compound  space group  case  functional  remark  result  expt.
chalcopyrite GaCuTe₂  I-42d  -  PBEsol+D3(BJ)  -  calculated direct gap E_g,dir 0.532 eV  band gap 1.24 eV (chalcopyrite, direct)
Ba2AlAsO6  Fm-3m  -  DFT-LDA  doubtful: the gap is so narrow that the bands may be inverted  direction-averaged hole mass m_h (harmonic mean) 0.926 m₀  -
HgAg₂SiOTe₃  Cm  -  HSEsol+SOC  -  calculated bandgap energy 1.0 eV  -
GeIn2Te4  R-3m  -  r2SCAN+rVV10  -  calculated bandgap energy 0.0 eV  -
Sc₃Sb₂Se  Immm  ε = -3.6% along [100], all other strain components zero  WC  -  DOS within ~0.2 eV of E_F 0.372 states/eV per atom  -
YLiS₂  I4₁/amd  -  PET-OMat-S (machine-learned potential)  -  average volume per atom 21 Å³/atom  -
NiIr₄  R-3m  -  PBEsol+DMFT  -  largest long-lived d-shell local moment in the paramagnetic state 0.186 Bohr magnetons; largest equal-time local magnetic moment of any d shell 1.060 Bohr magnetons; QP mass enhancement 1.189  -
SnZrBa₂O₆  Fm-3m  -  GW (G₀W₀@r2SCAN)  -  calculated bandgap energy 6.2 eV  BaZr0.5Sn0.5O3 (alloy, Pm-3m): band gap 4.2 eV (UV-vis diffuse reflectance at room temperature)
Al₄In₂N₅As  Cm  -  PET-OMat-S (machine-learned potential)  -  bulk modulus K 131 GPa  -
In₅As₄Sb  I-4  -  revM06  -  calculated direct gap E_g,dir 1.563 eV  -
Al₂GaN₃  P4/nmm  under 10 GPa pressure  GGA-PBEsol  without LO-TO splitting  maximum zone-center phonon frequency (no LO-TO splitting) 827 1/cm  -
CoMnZrGe  F-43m  -  PET-OMat-S (machine-learned potential)  -  frequency of the lowest Γ-point optical mode (negative values denote imaginary frequencies) 193.2 1/cm  -